Lattice constant a: calculated and measured

### UN2 (Fm-3m)
| source | value | notes |
|---|---|---|
| experiment | 5.31 Å | CaF2 type, X-ray diffraction |
| PBEsol | 5.225 Å | calculated |
| HSE06 | 5.215 Å | calculated |
| r2SCAN | 5.264 Å | calculated |

### Gd2InGe2 (P4/mbm)
| source | value | notes |
|---|---|---|
| experiment | 7.339 Å | 120 K, diffraction |
| PBE+U | 7.5 Å | calculated |

### tetragonal CsAuBr3
| source | value | notes |
|---|---|---|
| experiment | 7.787 Å | tetragonal distorted perovskite, single crystal, 298 K, single-crystal X-ray diffraction |
| PBE | 7.935 Å | calculated |

### TlBi (Pm-3m)
| source | value | notes |
|---|---|---|
| experiment | 3.98 Å | CsCl type |
| experiment | 3.99 Å | CsCl type (B2) |
| experiment | 3.988 Å | CsCl type (B2) |
| PBEsol | 3.885 Å | calculated |

### Rh2MoO6 (P42/mnm)
| source | value | notes |
|---|---|---|
| experiment | 4.606 Å | diffraction |
| r2SCAN | 4.609 Å | calculated |

### B2 LaMg (Pm-3m)
| source | value | notes |
|---|---|---|
| experiment | 3.965 Å | CsCl type, 298 K |
| HSE06 | 3.98 Å | calculated |
| PBE0 | 3.98 Å | calculated |
| PBEsol | 3.908 Å | calculated |
| LDA | 3.86 Å | calculated |
| r2SCAN | 3.978 Å | calculated |

### BaAlSiH (P3m1)
| source | value | notes |
|---|---|---|
| experiment | 4.309 Å | powder |
| PBEsol | 4.3 Å | calculated |
| PBE | 4.329 Å | calculated |
| rVV10 | 4.333 Å | calculated |
| HSE06 | 4.306 Å | calculated |

### spinel Sc2MgSe4 (Fd-3m)
| source | value | notes |
|---|---|---|
| experiment | 11.118 Å | spinel |
| experiment | 11.128 Å | powder X-ray diffraction |
| HSE06 | 11.17 Å | calculated |
| PBEsol | 11.09 Å | calculated |
| PBE | 11.22 Å | calculated |
| r2SCAN | 11.18 Å | calculated |